## Be2Ge (Fm-3m), +2.25% biaxial strain in the (110) plane, other dimensions held
MACE-MPA-0 (machine-learned potential) results
remark: without LO-TO splitting
highest zone-center phonon frequency: 371 cm⁻¹

## Ga2SeS (P63mc)
PBE+D3(BJ) results
remark: doubtful; without LO-TO splitting
highest zone-center phonon frequency: 343 cm⁻¹
experimental value: GaSe0.5S0.5 (alloy, layered hexagonal, P63/mmc): highest zone-centre phonon 340 cm⁻¹ (Raman spectroscopy)

## YSc2Ga2N5 (R-3m)
PET-OMat-S (machine-learned potential) results
remark: without LO-TO splitting
highest zone-center phonon frequency: 639 cm⁻¹

## Si (elemental silicon) (Ia-3), at 1.5 GPa
DFT-PBE results
remark: without LO-TO splitting
highest zone-center phonon frequency: 455 cm⁻¹
experimental value: Si (diamond cubic, Fd-3m) at ambient pressure: highest zone-centre phonon 520 cm⁻¹ (single crystal, micro-Raman)

## Al8Te2Se3S3 (P3m1)
PET-MAD-S 1.6+D3(BJ) (machine-learned potential) results
remark: without LO-TO splitting
highest zone-center phonon frequency: 454 cm⁻¹

## PbZnSeTe (R3m)
DFT-PBE results
remark: without LO-TO splitting
highest zone-center phonon frequency: 176 cm⁻¹

## thallium indium sulfide-II (R-3m), +6.75% shear strain between [0001] and [11-20]
DFT (LDA) results
remark: without LO-TO splitting
highest zone-center phonon frequency: 280 cm⁻¹

## ordered Ge0.5Si2Sn0.5C2 (P3m1)
MACE-MPA-0 (machine-learned potential) results
remark: doubtful: it relaxed to a cell whose proportions differ from the given one's by over 8%; without LO-TO splitting
highest zone-center phonon frequency: 802 cm⁻¹

## ordered Ta0.5Nb0.5N (P-6m2)
DFT-PBE results
remark: without LO-TO splitting
highest zone-center phonon frequency: 636 cm⁻¹

## Au3Cd (Pm-3m), at 3 GPa
vdW-DF-C09 results
remark: without LO-TO splitting
highest zone-center phonon frequency: 171 cm⁻¹

## LuF3 (lutetium(III) fluoride) (P-3m1), -2.4% uniaxial strain along [0001]
DFT-PBE results
remark: doubtful; without LO-TO splitting
highest zone-center phonon frequency: 491 cm⁻¹
experimental value: unstrained LuF3 (Pnma): highest zone-centre phonon 528 cm⁻¹ (295 K, polarized Raman)

## ZnSiO3 (zinc metasilicate) (C2/m), +3% uniaxial strain along [010]
DFT-r2SCAN results
remark: without LO-TO splitting
highest zone-center phonon frequency: 927 cm⁻¹

## P2Se3 (diphosphorus triselenide) (R-3m)
PBE+D3(BJ) results
remark: without LO-TO splitting
highest zone-center phonon frequency: 363 cm⁻¹

## InAlO3 (R3m)
DFT-PBE results
remark: without LO-TO splitting
highest zone-center phonon frequency: 630 cm⁻¹

## TiNbSi2 (P4/mmm)
PET-MAD-S 1.6 (machine-learned potential) results
remark: without LO-TO splitting
highest zone-center phonon frequency: 401 cm⁻¹

## SmZnSi (P4/nmm)
MACE-MPA-0 (machine-learned potential) results
remark: without LO-TO splitting
highest zone-center phonon frequency: 274 cm⁻¹

## ordered Sn0.5Ge1.5SiN4 (Pm)
PET-MAD-S 1.6 (machine-learned potential) results
remark: without LO-TO splitting
highest zone-center phonon frequency: 1002 cm⁻¹

## ScBiTi2O6 (P4/mmm)
PET-OMat-S (machine-learned potential) results
remark: without LO-TO splitting
highest zone-center phonon frequency: 742 cm⁻¹

## KAl4O6I (P6/mmm)
DFT-r2SCAN results
remark: without LO-TO splitting
highest zone-center phonon frequency: 1095 cm⁻¹

## L10 NiFe, +0.75% uniaxial strain along [001]
EAM (force field) results
remark: without LO-TO splitting
highest zone-center phonon frequency: 503 cm⁻¹

## NbMo (Pm-3m)
AM05 results
remark: without LO-TO splitting
highest zone-center phonon frequency: 261 cm⁻¹

## GeSi5 (P3m1), +2.25% biaxial strain in the (0001) plane
optB88-vdW results
remark: without LO-TO splitting
highest zone-center phonon frequency: 485 cm⁻¹

## PtPd3GeSi3 (Pm)
MACE-MPA-0 (machine-learned potential) results
remark: without LO-TO splitting
highest zone-center phonon frequency: 326 cm⁻¹

## NaH (sodium hydride) (Fm-3m)
DFT-PBEsol results
remark: without LO-TO splitting
highest zone-center phonon frequency: 528 cm⁻¹
experimental value: highest zone-centre phonon 500.3 cm⁻¹ (powder, zone-centre TO phonon)